Simulation summary

BaPbZn2Sb2F2 (P21/m), (2,2) superlattice; PET-MAD-S 1.6 (machine-learned potential); cell volume per atom: 23.4 Å3/atom
CoTeS (Pmn21); HSE06 hybrid DFT; computed energy band gap: 0.00 eV
cubic strontium germanate; WC; N(E) within ~0.4 eV of EF: 0.116 states/eV per atom
VPt2Ga (P63/mmc); HSE03; N(E) within ~0.4 eV of EF: 0.473 states/eV per atom; spin polarization ratio near the Fermi energy: 9.79 %; largest local magnetic moment (spin contribution): 1.904 μB
Ti4CO2N (P4/mmm), (2,2) superlattice; r2SCAN meta-GGA; D_calc: 5.307 g/cm³; ⟨dNN⟩: 2.127 Å; a-axis length: 3.022 Å; unit-cell parameter c: 17.10 Å; C–neighbour distance averaged over the 6 closest atoms: 2.136 Å; N–neighbour distance averaged over the 6 closest atoms: 2.137 Å
tetragonal germanium phosphide; HSE06 hybrid DFT; N(E) within ~0.4 eV of EF: 0.177 states/eV per atom
TiWRu6Al4 (Pmma), (2,2) superlattice; DFT (PBEsol); N(E) within ~0.4 eV of EF: 0.498 states/eV per atom
BeMg2SSe2 (Imm2); PET-OMat-S (machine-learned potential); ΔHf: -1.09 eV atom⁻¹
HfPdNiZn (F-43m); DFT (PBEsol); ΔHf: -0.53 eV atom⁻¹
Ti2GaC (R3m); PBEsol+DMFT; largest paramagnetic-state d-shell local moment at long times: 0.075 μB; highest instantaneous on-site magnetic moment of the d electrons: 1.562 μB; quasiparticle mass enhancement: 1.099
NbWB4 (R-3m), (2,2) superlattice; WC; computed energy band gap: 0.00 eV
Sb2As5P5 (Pm), (1,1) superlattice; r2SCAN meta-GGA (remark: doubtful: it includes the strain energy of another functional's geometry); ΔHf: 0.10 eV atom⁻¹
SrCaMgGa7 (Pmm2), (1,1) superlattice; DFT (PBEsol); computed energy band gap: 0.00 eV
Ba4Pt2AuZn (P-6m2); r2SCAN meta-GGA; ΔHf: -0.65 eV atom⁻¹
BaIrS2 (Cmcm); r2SCAN meta-GGA; cell volume per atom: 24.9 Å3/atom
Sc3Sb2Te (P-3m1); r2SCAN meta-GGA; ΔHf: -1.22 eV atom⁻¹
Ru2Ni4Al2C (P4/mmm); TPSS (remark: doubtful: it includes the strain energy of another functional's geometry); ΔHf: -0.27 eV atom⁻¹
CdHgS2 (R-3m); SCAN+rVV10; cell volume per atom: 20.4 Å3/atom
Ta3FeNi (Cmmm), (1,1) superlattice; MS-PBEl (remark: doubtful: it includes the strain energy of another functional's geometry); ΔHf: -0.06 eV atom⁻¹
η-AuSn4 (Ccce); DFT (PBEsol); ΔHf: -0.13 eV atom⁻¹ [experimental value: AuSn4 (Aea2): formation enthalpy = -0.08188 eV/atom (solution calorimetry)]
ZrVTe4 (P-3m1), (1,1) superlattice; DFT-LDA; net magnetization: 0.20 μ_B/atom
HfZrNb4N2 (P4mm), (1,1) superlattice; PET-OMAD-S (machine-learned potential); θD from elastic constants: 334.3 K
La2CoNiCu2Si4 (P4mm), 1 + 1 superlattice; DFT (PBEsol); N(E) within ~0.4 eV of EF: 0.546 states/eV per atom
Cr2Rh (Fd-3m); TM (remark: doubtful: it includes the strain energy of another functional's geometry); ΔHf: 0.00 eV atom⁻¹